{"compound": "LiAlO2(01-15) surface", "space_group": "R-3m", "method": "DFT (r2SCAN)", "ionization energy [eV]": 5.59}
{"compound": "Ti5Be2B8", "space_group": "Amm2", "system": "element: Ti", "method": "r2SCAN, harmonic", "min ω_opt(Γ) (r2SCAN, < 0 if imaginary) [1/cm]": 254, "r2SCAN maximum zone-center phonon frequency without the nonanalytic correction [1/cm]": 903, "ω_min at cell-doubling q-points (r2SCAN, negative if imaginary) [1/cm]": 153, "largest imaginary phonon frequency (r2SCAN, given as negative, 0 if none) [1/cm]": 0, "maximum phonon frequency (r2SCAN) [1/cm]": 907, "r2SCAN phonon frequency averaged over all modes [1/cm]": 525}
{"compound": "TaNb5C6", "space_group": "C2/m", "method": "DFT (r2SCAN)", "ρ_calc [g/cm³]": 8.84, "signed distance to the hull of all other phases (positive above) [meV per atom]": 9, "cohesive energy per atom [eV atom⁻¹]": 7.78, "electronic density of states at the Fermi level N(E_F) [per eV per atom]": 0.33}
{"compound": "Ti2N2F", "space_group": "I4/mmm", "method": "DFT (r2SCAN)", "bulk modulus B_0 [GPa]": 223}
{"compound": "SrLu2O4", "space_group": "Cmcm", "method": "DFT (r2SCAN)", "atomic volume [Å³ per atom]": 14.1}
{"compound": "MgWMo2N6", "space_group": "R3m", "system": "temperature: 300", "method": "DFT (r2SCAN)", "max. principal κ_L (300 K, BTE, r2SCAN) [W m⁻¹ K⁻¹]": 99.05, "r2SCAN-BTE orientationally averaged lattice thermal conductivity at 300 K in the isotopically pure limit [W m⁻¹ K⁻¹]": 95.50, "four-phonon scattering fraction for heat-carrying modes at 300 K from the Boltzmann transport equation with r2SCAN [%]": 1.7, "phonon MFP at 50% of cumulative κ_L at 300 K from the Boltzmann transport equation with r2SCAN [nm]": 115.7, "κ_ph,a (300 K, r2SCAN BTE) [W m⁻¹ K⁻¹]": 99.05, "lattice thermal conductivity along the b axis at 300 K (BTE, r2SCAN) [W m⁻¹ K⁻¹]": 99.05}
{"compound": "Mg11HgAs8", "space_group": "Cc", "method": "r2SCAN+rVV10", "formation enthalpy [eV atom⁻¹]": -0.69}
{"compound": "ordered Cd0.5Zn0.5As2", "space_group": "P41", "system": "temperature: 900, bands: hse06, doping: 19", "method": "r2SCAN's bands fitted to HSE06's (with spin-orbit coupling)", "HSE06+SOC band gap of the bands used (negative for band overlap) [eV]": 1.56}
{"compound": "RaZrSe3(10-10) surface", "space_group": "P63/mmc", "method": "r2SCAN+rVV10", "work function φ [eV]": 4.32}
{"compound": "LiBO2", "space_group": "R-3c", "measured": "LiBO2 (P21/c): volume 9.26 Å³/atom (diffraction)", "method": "DFT (r2SCAN)", "atomic volume [Å³ per atom]": 9.0}
{"compound": "ZrSn2O6", "space_group": "P42/mnm", "method": "DFT (r2SCAN)", "ρ_calc [g/cm³]": 6.33, "signed distance to the hull of all other phases (positive above) [meV per atom]": 47, "cohesive energy per atom [eV atom⁻¹]": 5.70}
{"compound": "L12 ScAl3", "system": "spin-orbit: if heavy", "method": "DFT (r2SCAN)", "logarithmic average phonon frequency ω_log [meV]": 29.6, "λ × mean-squared phonon energy from r2SCAN (SOC correction included, if any) [meV²]": 206}
{"compound": "BaGeO3", "space_group": "P212121", "system": "temperature: 300", "method": "DFT (r2SCAN)", "max. principal κ_L (300 K, BTE, r2SCAN) [W m⁻¹ K⁻¹]": 2.03, "r2SCAN-BTE orientationally averaged lattice thermal conductivity at 300 K in the isotopically pure limit [W m⁻¹ K⁻¹]": 1.50, "four-phonon scattering fraction for heat-carrying modes at 300 K from the Boltzmann transport equation with r2SCAN [%]": 14.6, "phonon MFP at 50% of cumulative κ_L at 300 K from the Boltzmann transport equation with r2SCAN [nm]": 16.0, "κ_ph,a (300 K, r2SCAN BTE) [W m⁻¹ K⁻¹]": 2.03, "lattice thermal conductivity along the b axis at 300 K (BTE, r2SCAN) [W m⁻¹ K⁻¹]": 1.37}
{"compound": "Cd2ZnAsI3", "space_group": "Pm", "method": "r2SCAN+rVV10", "max. principal κ_L (300 K, BTE, r2SCAN) [W m⁻¹ K⁻¹]": 0.79}
{"compound": "LiSrBi(1 0 2) surface", "space_group": "Pnma", "method": "r2SCAN+rVV10", "γ_surf [J/m²]": 0.73}
{"compound": "ordered AgGa0.5Al0.5Te2", "space_group": "I-4", "system": "temperature: 600, bands: hse06, carriers: electrons, doping: 19", "method": "strained cells' stresses (r2SCAN)", "P-wave modulus (AMSET input) [GPa]": 70}
{"compound": "La3Cu3BiSb3", "space_group": "R3m", "method": "DFT (r2SCAN)", "net spin moment [μB per atom]": 0.00}
{"compound": "WRh2", "space_group": "Immm", "method": "DFT (r2SCAN)", "bulk modulus B_0 [GPa]": 306}
{"compound": "GdTiMoO6", "space_group": "Pmc21", "method": "r2SCAN+U", "remark": "the magnetic order is undecided", "maximum local magnetic moment [Bohr magnetons]": 6.87, "net magnetization [T]": 0.00, "E(lowest non-FM order) − E(FM) [meV per magnetic atom]": -6}
{"compound": "HfMnNi4Ga2", "space_group": "R-3m", "method": "DFT (r2SCAN)", "maximum local magnetic moment [Bohr magnetons]": 3.68, "net magnetization [T]": 0.50, "modulus of the electron spin polarization P(E_F) [%]": 12, "E(lowest non-FM order) − E(FM) [meV per magnetic atom]": 4}
{"compound": "Ag3InO6", "space_group": "R-3m", "method": "DFT (r2SCAN)", "atomic volume [Å³ per atom]": 15.4}
{"compound": "Ni3ZnInGa", "space_group": "P-6m2", "method": "DFT (r2SCAN)", "r2SCAN electron-phonon resistivity at 300 K in the lowest-resistivity direction [μΩ-cm]": 4.41, "maximum-to-minimum directional resistivity ratio from the r²SCAN functional": 5.93, "phonon-limited resistivity at 77 K from the Ziman formula (r2SCAN) [μΩ-cm]": 1.65, "r2SCAN relative temperature coefficient of the electron-phonon resistivity, d(ln ρ)/dT, at 300 K [% per K]": 0.359, "electron transport lifetime τ_tr at 300 K (Drude model, r2SCAN) [fs]": 19.2, "plasma energy ħω_p (r2SCAN) [eV]": 5.08}
{"compound": "AuAlSiTe4", "space_group": "I-4", "system": "temperature: 600, bands: hse06, carriers: holes, doping: 19", "method": "strained cells' stresses (r2SCAN+rVV10)", "P-wave modulus (AMSET input) [GPa]": 70}
{"compound": "MgBe2Ti4N6", "space_group": "P3m1", "method": "DFT (r2SCAN)", "ρ_calc [g/cm³]": 4.56, "cohesive energy per atom [eV atom⁻¹]": 5.92, "electronic density of states at the Fermi level N(E_F) [per eV per atom]": 0.211}